1. rhombohedral La2WS6 [No. 148], at a pressure of 1.5 GPa: PBE lattice constant a 6.786 Å, lattice constant c 14.74 Å, density 5.540 g/cm³, mean distance to the nearest neighbour 2.484 Å
2. monoclinic Sn4GeSi7 [No. 8]: r2SCAN lattice constant a 18.04 Å, lattice constant b 4.108 Å, lattice constant c 8.291 Å, density 4.139 g/cm³, mean distance to the nearest neighbour 2.461 Å, β of the conventional cell 103.7 °
3. monoclinic ZnIn2Se4 [No. 5]: PBEsol lattice constant a 8.018 Å, lattice constant b 11.47 Å, lattice constant c 5.672 Å, density 5.497 g/cm³, mean distance to the nearest neighbour 2.499 Å [expt.: ZnIn2Se4 (defect chalcopyrite, I-4): density = 5.44 g/cm³]
4. rhombohedral BaSrO2 [No. 166], -3% equibiaxial strain in (0001): PBE lattice constant a 3.707 Å, lattice constant c 19.18 Å, density 5.608 g/cm³, mean distance to the nearest neighbour 2.641 Å, shortest distance from Ba to its first shell of neighbours 2.736 Å, longest distance from Ba to its first shell of neighbours 2.736 Å
5. soda niter (NaNO3), +1.5% equibiaxial strain in (11-20): PBE lattice constant a 5.209 Å, lattice constant c 17.29 Å, density 2.109 g/cm³, mean distance to the nearest neighbour 1.504 Å, shortest distance from N to its first shell of neighbours 1.268 Å, longest distance from N to its first shell of neighbours 1.269 Å [expt.: unstrained NaNO3 (R-3c): density = 2.26 g/cm³ (293 to 298 K); unstrained NaNO3 (calcite type, R-3c): a = 5.07, c = 16.81 Å (single crystal, Laue X-ray diffraction)]
6. HfTiV2O8 [P2], at 1.5 GPa: PBEsol lattice constant a 5.369 Å, lattice constant b 5.381 Å, lattice constant c 5.470 Å, density 5.493 g/cm³, mean distance to the nearest neighbour 1.913 Å, shortest distance from V to its first shell of neighbours 1.879 Å
7. orthorhombic In4Al2P3As3 [No. 25], -2% equibiaxial strain in (001): PBEsol lattice constant a 4.041 Å, lattice constant b 4.059 Å, lattice constant c 17.89 Å, density 4.703 g/cm³, mean distance to the nearest neighbour 2.482 Å, shortest distance from P to its first shell of neighbours 2.394 Å
8. NaNO2 [Imm2]: PBE lattice constant a 3.642 Å, lattice constant b 5.475 Å, lattice constant c 5.609 Å, density 2.049 g/cm³, mean distance to the nearest neighbour 1.584 Å [expt.: a = 3.518, b = 5.382, c = 5.535 Å (120 K, on the paper's own axes), density = 2.168 g/cm³ (β, 298 K)]
9. rhombohedral CdHgSeTe [No. 160]: PBE lattice constant a 4.553 Å, lattice constant c 22.28 Å, density 6.471 g/cm³, mean distance to the nearest neighbour 2.752 Å, shortest distance from Se to its first shell of neighbours 2.716 Å, longest distance from Se to its first shell of neighbours 2.742 Å
10. hcp Hf [No. 194]: PBEsol lattice constant a 3.157 Å, lattice constant c 4.988 Å, density 13.77 g/cm³, mean distance to the nearest neighbour 3.089 Å [expt.: a = 3.188, c = 5.042 Å (α, hcp, 273 K), density = 13.28 g/cm³ (298 K, from structural data)]
11. orthorhombic BiSbSe3 [No. 62], -3% axial strain in the [010] direction: PBE+D3(BJ) lattice constant a 11.66 Å, lattice constant b 3.931 Å, lattice constant c 11.57 Å, density 7.104 g/cm³, mean distance to the nearest neighbour 2.735 Å, shortest distance from Sb to its first shell of neighbours 2.650 Å
12. tetragonal BaCrSb2 [No. 139], at a pressure of 2 GPa: PBE lattice constant a 4.338 Å, lattice constant c 24.59 Å, density 6.215 g/cm³, mean distance to the nearest neighbour 3.000 Å, shortest distance from Sb to its first shell of neighbours 2.724 Å, longest distance from Sb to its first shell of neighbours 3.067 Å